Computed values

When Cs2P4SnZn3(001) (space group Ibam, no. 72) (against: CdTe) is calculated with band alignment (HSE06, as a correction to r2SCAN+rVV10), the barrier for electrons from CdTe by HSE06 at the most stable face is 3.23 eV, the barrier for holes from CdTe by HSE06 at the most stable face is -3.86 eV and the limiting barrier from CdTe by HSE06 is -3.86 eV.
We ran r²SCAN on GeTi (space group Fm-3m, no. 225) (spin-unpolarized) and found that its formation energy is -0.54 eV/atom.
We ran r²SCAN on Be3Co(111) (space group P4/mmm, no. 123) and found that its work function is 5.18 eV.
We ran r²SCAN on Al2CeZn2(112) (space group I4/mmm, no. 139) and found that its adsorption energy of whole CO2 in r2SCAN is -1.28 eV.
We ran r2SCANh on Bi2Ca3Ge3O12 (space group Ia-3d, no. 230) and found that its formation energy is -2.19 eV/atom.
We ran r²SCAN on Ge4Ta3Zr2(021) (space group Pnma, no. 62) and found that its work function is 4.23 eV.
We ran r²SCAN on AgAuO4Sc2 (space group P-3m1, no. 164) and found that its static dielectric constant is 12.9.
We ran r²SCAN on GaLa2Se (space group Cmcm, no. 63) and found that its magnetic moment is 0.00 μB/atom.
We ran r²SCAN on Hf4N5Sc(010) (space group Immm, no. 71) and found that its surface energy is 1.66 J/m2.
When CuLuO8W2 (space group P2/c, no. 13) is calculated with r²SCAN, the density is 8.52 g/cm³, the energy above competing phases is 5 meV/atom and the cohesive energy is 6.36 eV/atom.
We ran HSE on BeO2Zn (space group Pna2_1, no. 33) and found that its volume is 9.0 Å³/atom.
When RhSb2 (space group P21/c) is calculated with HSE, the computed band gap is 0.12 eV.
When Ge replacing S (Ge(S)) in Ag2S3 (space group Fdd2, no. 43) is calculated with r2SCAN+rVV10, against HSE06's band edges, the defect's acceptor level, above the valence-band top is 0.79 eV, the defect's deepest level, from the nearer band edge is 0.79 eV, the peak of the defect's emission is 0.71 eV and the defect's classical barrier to capture is 0.63 eV.
When B5CoO10Y (space group P2_1/c, no. 14) is calculated with r2SCAN+U (remark: the magnetic order is undecided), the magnetic moment is 0.18 μB/atom.
When PoS31Sn16 (space group R3m, no. 160) is calculated with r²SCAN, the computed band gap with spin-orbit coupling is 0.77 eV.
We ran r²SCAN on a neutral Hf monovacancy (V(Hf)) in HfO4Sr2 (space group P4_2/ncm, no. 138) (Hf-rich) and found that its formation energy is 16.25 eV.
When RuSc3Si3 (space group Pnma, no. 62) is calculated with r2SCAN+rVV10, the formation energy is -0.93 eV/atom.
When B90Ta44Ti (space group C2/m, no. 12) is calculated with r²SCAN, the formation energy is -0.69 eV/atom.
When Hf2MgPt2 (space group P4/mbm, no. 127) is calculated with r²SCAN, the volume is 19.1 Å³/atom.
We ran r²SCAN on Ag3CuGe4La12S28(10-10) (space group P3, no. 143) and found that its surface energy is 0.65 J/m2.
We ran B3LYP on Al8Ga3LuP12 (space group P1, no. 1) and found that its computed band gap is 2.99 eV.
When Se3SiTb4 (space group I4/mmm, no. 139) is calculated with r²SCAN, the formation energy is -1.86 eV/atom.
When Ca4In2N (space group I4_1/amd, no. 141) is calculated with r²SCAN, the bulk modulus is 48 GPa.
When a neutral Pt vacancy in KPt3Ga2 (space group P6/mmm) is calculated with r2SCAN with the RPA's correction, the energy of a vacancy of Pt with the RPA's correction is 1.55 eV.
When BCoW (space group Pnma, no. 62) (pH: 7) is calculated with a Pourbaix diagram (r2SCAN, with tabulated energies of ions and oxides), the driving force to decompose in water at pH 7 and 0 V is 0.94 eV per atom, the share of its atoms other than O and H that dissolve or leave as gas at pH 7 and 0 V is 100 % and the volume of the solids with oxygen that it turns into at pH 7 and 0 V, over its own is 0.0.
When AgGaHg2Se4 (space group I-4, no. 82) is calculated with r2SCAN+rVV10, the magnetic moment is 0.00 μB/atom.
We ran r2SCAN+rVV10 on GeLu2Te(001) (space group I4_1/amd, no. 141) and found that its surface energy is 0.89 J/m2.
We ran derived from HSE06, and from the study of doping limits (r2SCAN+rVV10, against HSE06's band edges) on ordered Hg0.25Zn0.75S (space group I-42m, no. 121) and found that its span between the two doping limits is 2.34 eV.
We ran r²SCAN on SSc6Te5 (space group C2/m, no. 12) and found that its magnetic moment is 0.00 μB/atom.
We ran r2SCAN+rVV10 on the (311) surface of SrHgSiSe4 (space group Ama2) and found that its surface energy is 0.52 J/m2.
We ran HSE on Ga4Sb2SnTe (space group I-4, no. 82) and found that its computed least direct gap is 0.61 eV and its computed band gap with spin-orbit coupling is 0.38 eV.
When D8m pentatungsten trisilicide is calculated with DFT-LDA, the magnetic moment is 0.00 μB/atom.